α-Mn2SiO4: calculated and measured properties

Transverse speed of sound: calculated: rev-vdW-DF2 3.23 km/s; BLYP 2.49 km/s; SCAN 3.46 km/s; optB88-vdW 3.24 km/s; RPBE 2.77 km/s; revPBE 2.96 km/s; GGA-PBEsol 3.17 km/s; r²SCAN+U 3.58 km/s; r²SCAN 3.49 km/s; MS2 3.38 km/s; r²SCAN+D4 3.51 km/s; GGA-PBE 3.08 km/s; LDA 3.23 km/s; AM05 3.15 km/s | experiment: 3.636 km/s (olivine, single crystal, 298 K, Hill average of single-crystal constants, resonance); 3.634 km/s (300 K, isotropic average, from elastic constants)
Poisson's ratio: calculated: GGA-PBE 0.349; vdW-DF3-opt2 0.341; PBE0 0.32; rVV10 0.306; LDA 0.347; HSE 0.32; GGA-PBEsol 0.347; r²SCAN0 0.314; LAK 0.322; BEEF-vdW 0.331; HSEsol 0.323; RPBE 0.252; rev-vdW-DF2 0.34; MS2 0.335 | experiment: 0.32 (single crystal, 295 K, Brillouin spectroscopy); 0.314 (olivine, single crystal, 298 K, Hill average of single-crystal constants, resonance); 0.315 (300 K, isotropic aggregate average, from elastic constants)
Néel temperature: calculated: r²SCAN+U 47 K | experiment: 50 K (orthorhombic)